1. CaIrO3-type Ga2O3 in Cmcm: RPBE calculated smallest direct gap 1.561 eV; vs observed: Ga2O3 (β, monoclinic, C2/m): smallest direct gap = 4.76 eV
2. Ga2AlAs3 in Imm2, +1.5% biaxial strain in the (001) plane: HSE06@PBE calculated smallest direct gap 1.377 eV
3. InGaAlP3 in Cm, No. 8: PBEsol+D3(BJ) calculated smallest direct gap 1.629 eV
4. GeYSb3Te7 in P3m1, No. 156: r²SCAN calculated smallest direct gap 0.460 eV
5. zinc blende magnesia, fixed ZnO cell: PBEsol+D3 calculated smallest direct gap 3.578 eV; vs observed: unstrained MgO (Fm-3m): band gap = 7.8 eV
6. InGa2AlO6 in R3, No. 146, uniaxial [0001] strain of +1.5%, laterally clamped: GGA-PBEsol calculated smallest direct gap 2.636 eV
7. ZrSnSSe3 in P3m1, +2% biaxial strain in the (0001) plane: HSE06@PBE calculated smallest direct gap 1.855 eV
8. M'-type yttrium orthotantalate: r²SCAN calculated smallest direct gap 4.901 eV; vs observed: YTaO4 (C2/c): optical gap = 5.0 eV (single crystal, absorption edge from Tauc plots of polarized transmittance)
9. GaAlPSb in Pmm2, No. 25: HSE (remark: doubtful: the step to a band edge, which was taken from another method's bands, may not hold here) calculated smallest direct gap 1.073 eV
10. Cu2InGaO4 in P-6m2, No. 187, +1.5% [0001] uniaxial strain: PBE0 calculated smallest direct gap 3.326 eV
11. BaCaSn2O6 in P4/mmm, No. 123: vdW-DF-cx calculated smallest direct gap 1.684 eV
12. zinc blende ZnS in F-43m, No. 216: GW (G₀W₀@PBE) calculated smallest direct gap 3.365 eV; vs observed: band gap = 3.68 eV (zinc blende, direct, bulk)
13. SnSiO4 in C2, No. 5, under biaxial strain of +3% in the (100) plane, other dimensions fixed: HSE06@PBE calculated smallest direct gap 4.550 eV
14. Mo2SSe2Te in Pm: HSE06@PBE calculated smallest direct gap 1.397 eV
15. Ga4TeSeS2, nanosheet: HSE06@PBE calculated smallest direct gap 2.244 eV
16. MgHgTe2 in P3m1: WC calculated smallest direct gap 0.478 eV
17. SrPbTi2O6 in I4mm, on the lattice of BaSrTi2O6: PBEsol0 calculated smallest direct gap 4.218 eV
18. ZrSnCl6 in P-31m, No. 162: rev-vdW-DF2 calculated smallest direct gap 2.445 eV
19. WMoS4 in P-6m2, No. 187, (0001) plane strained biaxially by -1.2%: LDA (VWN) calculated smallest direct gap 1.696 eV; vs observed: unstrained WMoS4 (alloy, P63/mmc): smallest direct gap = 1.92 eV (80 K, reflectance)
20. Ba2AlTaO6 in P4/mmm: LDA calculated smallest direct gap 1.151 eV
21. SnGe3S4 in Pm, No. 6, fixed SnGe3Se4 cell: GGA-PBE calculated smallest direct gap 1.335 eV; vs observed: Ge0.75Sn0.25S (Pnma): smallest direct gap = 1.43 eV (nanostructure, diffuse reflectance)
22. Mg3Zn2O5 in R-3m: HSE calculated smallest direct gap 4.723 eV
23. ScAlN2 in R-3m, No. 166, P = 12 GPa: GGA-PBEsol calculated smallest direct gap 2.426 eV
24. HgZn3S3Se in P3m1, No. 156: GLLB-SC calculated smallest direct gap 1.906 eV